Calculated properties

compound & symmetry & case & functional & remark & result & observed \\
\hline
MgPb2I6 & C2/m & - & r2SCAN+D3(BJ) & - & softest optical mode frequency at q = 0 (negative if unstable) 15.30 cm⁻¹ & - \\
VRuPt2 & P4/mmm & on the lattice of VFePt2 & DFT-PBEsol & - & DOS near E$_F$ (about ±0.2 eV) 1.048 states/eV per atom; mean carrier speed at the Fermi energy 3.040 10⁵ m/s & - \\
Lu$_2$InBiO$_6$ & R3 & - & MACE-MPA-0+D3(BJ) (machine-learned potential) & - & ΔH$_f$ -2.74 eV per atom & - \\
YPd$_2$Zn & Fm$\bar{3}$m & - & HISS & - & atomic volume 18.0 Å³ per atom & - \\
A15 V3Ge & Pm-3n & - & AM05 & - & atomic volume 13.0 Å³ per atom & volume 13.69 Å³/atom (diffraction) \\
ε-titanium(II) oxide & - & - & DFT-r2SCAN & doubtful & room-temperature resistivity 24.8 uOhm cm & TiO (phase not stated): resistivity 170 μΩ cm \\
Zr2RhHg & P4/mmm & - & DFT-PBEsol & doubtful: the cell is unstable against strain in DFT & stiffness matrix element C11 110.4 GPa; stiffness matrix element C12 140.2 GPa; stiffness matrix element C13 142.3 GPa; stiffness matrix element C33 158.1 GPa; stiffness matrix element C44 25.32 GPa & - \\
Mn$_8$SeTe$_7$ & P3m1 & - & DFT-r2SCAN & not the ground state; without LO-TO splitting & ω$_{max}$(Γ) 229 cm⁻¹ & - \\